1. orthorhombic TaIr5 (Cmmm, orthorhombic): LDA DOS near EF (about ±0.2 eV) 0.616 states/eV per atom
2. monoclinic AsO2 (C2/c, monoclinic): HSE calculated electronic band gap 3.5 eV
3. tetragonal MgAg2SiSe4 (I-4, tetragonal): GGA-PBEsol stiffness matrix element C33 67.59 GPa, stiffness matrix element C44 18.81 GPa, Hill-averaged Poisson ratio 0.378, polycrystalline longitudinal sound velocity 3.921 km s⁻¹, polycrystalline transverse sound velocity 1.737 km s⁻¹, θD from elastic constants 200.9 K
4. tetragonal ScHfTi2P2 (I4mm, tetragonal): r²SCAN volume 16 Å³/atom
5. ZrN (P-62m), +1.2% biaxial strain in the (0001) plane: r²SCAN calculated electronic band gap 0.0 eV [measured: unstrained ZrN (Fm-3m): band gap = 0 eV (a metal, no gap)]
6. Hf2CdN (Cmcm): PET-OMat-S (machine-learned potential) compression modulus 128 GPa
7. tetragonal Ge (P4_2/mnm, tetragonal): HSE calculated Eg (direct) 1.588 eV
8. hexagonal Cd2ZnS3 (P6_3mc, hexagonal): PET-OMat-S (machine-learned potential) volume 24 Å³/atom
9. rhombohedral MgZnSe2 (R-3m, rhombohedral), -1% biaxial strain in the (0001) plane: HSE calculated Eg (direct) 1.611 eV
10. orthorhombic Al2O3 (Cmc2_1, orthorhombic), +1% biaxial strain in the (001) plane: HSE calculated electronic band gap 5.9 eV [measured: unstrained Al2O3 (phase not stated): band gap = 8.8 eV (direct)]
11. tetragonal RuAu (P4/nmm, tetragonal): HSE (remark: without LO-TO splitting) top zone-centre optical mode 268 1/cm
12. rhombohedral Cd3Zn2STe4 (R3m, rhombohedral): GGA-PBEsol ΔEf -0.4 eV per atom
13. tetragonal NbMoAg2Al4 (P-4m2, tetragonal): PET-OMat-S (machine-learned potential) ΔEf -0.1 eV per atom
14. trigonal SrMg2P2O8 (P-3, trigonal): r²SCAN calculated Eg (direct) 5.543 eV
15. TaRh2Ga (P4/mmm): GGA-PBEsol stiffness matrix element C13 182.5 GPa, stiffness matrix element C33 349.7 GPa, stiffness matrix element C44 128.4 GPa, intraband plasma frequency ωp (isotropic average) 6.120 eV, ħω_p,ab 6.108 eV, c-axis unscreened plasma energy 6.145 eV
16. monoclinic CuIr2Sn2 (C2/m, monoclinic): SevenNet-l3i5 (machine-learned potential) volume 18 Å³/atom
17. trigonal Hf2SSe2Te (P3m1, trigonal): r²SCAN calculated electronic band gap 0.0 eV
18. tetragonal Sc3Ru2Zn (P4/mmm, tetragonal): GGA-PBEsol resistivity–mean free path product in the basal plane 8.652 10⁻¹⁶ Ω m², ρλ along the c-axis 9.606 10⁻¹⁶ Ω m², Hill-averaged Poisson ratio 0.313, polycrystalline longitudinal sound velocity 5.270 km s⁻¹, polycrystalline transverse sound velocity 2.748 km s⁻¹, θD from elastic constants 358.6 K
19. tetragonal TiAu4 (I4/m, tetragonal): SevenNet-l3i5 (machine-learned potential) ΔEf -0.3 eV per atom
20. rhombohedral BaPtAl2 (R-3m, rhombohedral): r²SCAN ΔEf -0.8 eV per atom
21. cubic CuNiP (F-43m, cubic): LDA DOS near EF (about ±0.2 eV) 0.566 states/eV per atom, avg. Fermi velocity vF 6.536 10⁵ m/s
22. monoclinic ZrSn2S2Se4 (C2/m, monoclinic): HSE06+D3(BJ) ΔEf -0.8 eV per atom
23. tetragonal MgZnGe2As4 (I-4, tetragonal): HSE calculated electronic band gap 1.2 eV
24. rhombohedral HfNbC2 (R3m, rhombohedral): GGA-PBEsol (remark: without LO-TO splitting) top zone-centre optical mode 688 1/cm
25. monoclinic BaCuBiTe3 (P2_1/m, monoclinic): PET-OMat-S (machine-learned potential) compression modulus 28 GPa
26. monoclinic CaCdH2O2F2 (Pm, monoclinic): r²SCAN ΔEf -2.3 eV per atom
27. orthorhombic NbW2TiC4 (Cmm2, orthorhombic): HSE12s+SOC DOS near EF (about ±0.2 eV) 0.431 states/eV per atom
28. tetragonal FePb2 (I4/mcm, tetragonal): LDA DOS near EF (about ±0.2 eV) 0.827 states/eV per atom, spin polarisation in the vicinity of the Fermi level -35.53 %, largest single-site spin moment (m_max) 1.992 Bohr magnetons
29. orthorhombic CaAg4P2 (Cmmm, orthorhombic), -1.6% biaxial strain in the (001) plane: HSE calculated electronic band gap 0.0 eV
30. trigonal Hf2VS3Se3 (P3m1, trigonal), on the lattice of Hf2SnS3Se3: HSE magnetic moment 0.1 μB per atom
31. cubic HfTa (Fd-3m, cubic): SCAN+rVV10 DOS near EF (about ±0.2 eV) 1.496 states/eV per atom, avg. Fermi velocity vF 4.578 10⁵ m/s
32. tetragonal TaRh2Zn (I4/mmm, tetragonal): PET-OMAD-S (machine-learned potential) compression modulus 226 GPa